Calculated properties

At the HSE06 hybrid DFT level, a neutral Ge vacancy in MnGeO3 (Cmcm) (30-atom cell) (remark: not the ground state) shows a computed largest energy gap near the Fermi level of 1.908 eV, a computed highest occupied to lowest unoccupied eigenvalue gap of 1.908 eV, a total spin moment per cell of 26 Bohr magnetons and a largest local magnetic moment (spin contribution) of 4.602 Bohr magnetons.

According to HSE06 hybrid DFT, Ba2InGaO5 (Ima2) has a computed largest energy gap near the Fermi level of 2.993 eV and a computed highest occupied to lowest unoccupied eigenvalue gap of 2.993 eV.

At the HSE06 hybrid DFT level, an As_Te center (site 7 of 8) in ordered Cd0.375Zn0.625Te (P1) (1 out of 16) shows a computed largest energy gap near the Fermi level of 1.540 eV and a computed highest occupied to lowest unoccupied eigenvalue gap of 0.000 eV.

At the BLYP level, Sb substituting for Te in Mg2SeTe (P4/mmm) (1 in 8) shows a computed largest energy gap near the Fermi level of 0.482 eV and a computed highest occupied to lowest unoccupied eigenvalue gap of 0.000 eV.

According to r2SCAN meta-GGA, a P_S center (site 1 of 3) in a sheet of InAlS3 (1 out of 24) has a computed largest energy gap near the Fermi level of 1.244 eV and a computed highest occupied to lowest unoccupied eigenvalue gap of 1.244 eV.

According to HISS, CdSn3Se4 (R-3m) has a computed largest energy gap near the Fermi level of 0.283 eV and a computed highest occupied to lowest unoccupied eigenvalue gap of 0.283 eV.

At the AK13 level, cubic perovskite BaSnO3 shows a computed largest energy gap near the Fermi level of 1.659 eV and a computed highest occupied to lowest unoccupied eigenvalue gap of 1.659 eV. In experiments on it, the band gap is 3.1 eV (perovskite).

At the HSE06 hybrid DFT level, InAl7PAs7 (Cm) shows a computed largest energy gap near the Fermi level of 2.019 eV and a computed highest occupied to lowest unoccupied eigenvalue gap of 2.019 eV.

According to HSE06 hybrid DFT, a neutral As-on-Sn antisite in CuSnAsS4 (Imma) (28-atom cell) has a computed largest energy gap near the Fermi level of 0.672 eV and a computed highest occupied to lowest unoccupied eigenvalue gap of 0.000 eV.

At the DFT (PBEsol) level, P substituting for Te in Li8N2Te (I41md) (1 in 4) (remark: doubtful: the moment doesn't fit the electron count, so bands are partly filled on this k-mesh) shows a computed largest energy gap near the Fermi level of 2.363 eV and a computed highest occupied to lowest unoccupied eigenvalue gap of 0.000 eV.

At the HSE06 hybrid DFT level, a neutral Kr interstitial in Cs2S (Pnma) (48-atom cell) shows a computed largest energy gap near the Fermi level of 3.145 eV and a computed highest occupied to lowest unoccupied eigenvalue gap of 3.145 eV.

At the DSH level, Be substituting for Si in β-Si3N4 (P63/m) (1 in 18) (remark: doubtful: the moment doesn't fit the electron count, so bands are partly filled on this k-mesh) shows a computed largest energy gap near the Fermi level of 3.933 eV, a computed highest occupied to lowest unoccupied eigenvalue gap of 0.000 eV, a total spin moment per cell of 1.5 Bohr magnetons and a largest local magnetic moment (spin contribution) of 0.543 Bohr magnetons. Experimentally, undoped Si3N4 (amorphous) has a band gap of 5.0 eV (approximate value).

According to HSE06 hybrid DFT, Sb substituting for S in HgIn4P4S (R3m) (1 in 4) (remark: doubtful: a missing or small moment may come from starting with too little spin, or none) has a computed largest energy gap near the Fermi level of 0.692 eV, a total spin moment per cell of 0.000 Bohr magnetons and a largest local magnetic moment (spin contribution) of 0.000 Bohr magnetons.

According to DD-RSH-CAM, ordered ZnSe0.25Te0.75 (Pmm2) has a computed largest energy gap near the Fermi level of 2.217 eV and a computed highest occupied to lowest unoccupied eigenvalue gap of 2.217 eV.

At the DD-RSH-CAM level, a neutral Ga_Al center in ordered Ga0.8Al0.2As (I-4m2) (periodic cell with 50 atoms) shows a computed largest energy gap near the Fermi level of 1.628 eV and a computed highest occupied to lowest unoccupied eigenvalue gap of 1.628 eV. In the lab, Ga0.8Al0.2As (alloy, F-43m) shows a band gap of 1.7 eV (film, host layers of quantum well solar cell).

At the r2SCAN meta-GGA level, a W_I center (site 2 of 4) in NaAuI4O12 (P1) (1 out of 8) (remark: doubtful) shows a computed largest energy gap near the Fermi level of 1.560 eV. As measured, undoped NaAuI4O12 (P1) has a band gap of 2.6 eV.

According to DFT-LDA, a Se_P center (next to 4 Al) in ordered In0.2Al0.8P (I-4) (1 out of 15) has a computed largest energy gap near the Fermi level of 1.616 eV and a computed highest occupied to lowest unoccupied eigenvalue gap of 0.000 eV.

According to DFT (PBEsol), a Cd_Ge center in GeS2 (I-42d) (1 out of 10) (remark: doubtful: the moment doesn't fit the electron count, so bands are partly filled on this k-mesh) has a computed largest energy gap near the Fermi level of 1.892 eV and a computed highest occupied to lowest unoccupied eigenvalue gap of 0.000 eV. Measurements on undoped GeS2 (amorphous) find an optical gap of 3.07 eV.

According to sX-LDA, AgP3O8 (C2/m) has a computed largest energy gap near the Fermi level of 5.321 eV and a computed highest occupied to lowest unoccupied eigenvalue gap of 5.321 eV.

At the TPSSh level, a neutral V_S center (site 2 of 6) in Cd6HgS6Se (R3m) (periodic cell with 42 atoms) shows a computed largest energy gap near the Fermi level of 1.309 eV and a computed highest occupied to lowest unoccupied eigenvalue gap of 1.309 eV.

At the HSEsol level, ordered Sn0.1Ge0.1Si0.8 (P1) shows a computed largest energy gap near the Fermi level of 0.779 eV and a computed highest occupied to lowest unoccupied eigenvalue gap of 0.779 eV.

At the GW (G0W0@PBE) level, a neutral Al_Tl center in TlAlI4 (P21/c) (periodic cell with 24 atoms) shows a computed largest energy gap near the Fermi level of 4.533 eV and a computed highest occupied to lowest unoccupied eigenvalue gap of 4.533 eV.

At the HSE06 hybrid DFT level, a neutral V_Cd center (site 1 of 3) in PbCd3Se2Te2 (Pm) (periodic cell with 32 atoms) shows a computed largest energy gap near the Fermi level of 1.194 eV and a computed highest occupied to lowest unoccupied eigenvalue gap of 1.194 eV.

According to TM, a K_Sr center in SrP4 (P-1) (1 out of 6) has a computed largest energy gap near the Fermi level of 0.364 eV and a computed highest occupied to lowest unoccupied eigenvalue gap of 0.000 eV.